Formula; Symmetry; System; Functional; Remark; Result; expt.
Ga3Ru2; I4/mmm; lattice fixed to that of Ru2Al3; GGA-PBEsol; -; "ab-plane electron-phonon resistivity at 300 K 17.52 μΩ·cm; 300 K lattice-scattering resistivity along c 39.63 μΩ·cm; e-ph coupling constant 0.417; electronic MFP λe (T = 300 K) 7.140 nm"; -
orthorhombic MgSiN2; Pna21; +0.75% biaxial strain in the (100) plane; HSE06+BSE; -; refractive index at λ = 589 nm from the Bethe–Salpeter equation 2.149; -
Rh2CdMgN2; P4/mmm; -; r²SCAN; -; average volume per atom 14 Å³ per atom; -
Li2K2SSe; P4mm; -; WC; -; average electron effective mass 0.30 m₀; -
Nb2S; P4/nmm; +3% uniaxial strain along [110]; r²SCAN+D3(BJ); -; "electronic density of states near the Fermi level (within about 0.2 eV) 0.627 states/eV per atom; strain energy Es 12.96 meV per atom; longitudinal stress in uniaxial tension (+) or compression (−) 7.813 GPa"; -
ZrMgK2S4; P2/m; -; vdW-DF3-opt1; without LO-TO splitting; top zone-centre optical mode 323 cm-1; -
BaSrTe2; P4/mmm; at 3 GPa; B3PW91; -; computed Eg (direct) 2.613 eV; -
Al6Mg2CaC6; P-31m; -; GGA-PBEsol; -; computed E_gap 1.5 eV; -
Al2ScCNO; R-3m; +1.5% uniaxial deformation along [11-20]; SevenNet-l3i5+D3(BJ) (machine-learned potential); -; lowest q = 0 optical phonon frequency ν_opt (minus sign if imaginary) 106.9 cm-1; -
InGaAl2N4; Amm2; -0.5% biaxial strain in the (001) plane; GGA-PBEsol; -; "strain energy Es 0.486 meV per atom; half-trace of the in-plane stress tensor (compression negative) -1.146 GPa"; -
ZnMgNaBO3Br2; R3; -; PBE0; -; lowest q = 0 optical phonon frequency ν_opt (minus sign if imaginary) 37.14 cm-1; -
L12 GaFe3; -; -; r²SCAN; -; "lattice parameter a 3.641 Å; mass density 8.162 g/cm^3; mean nearest-neighbour distance 2.575 Å"; a = 3.701 Å (diffraction)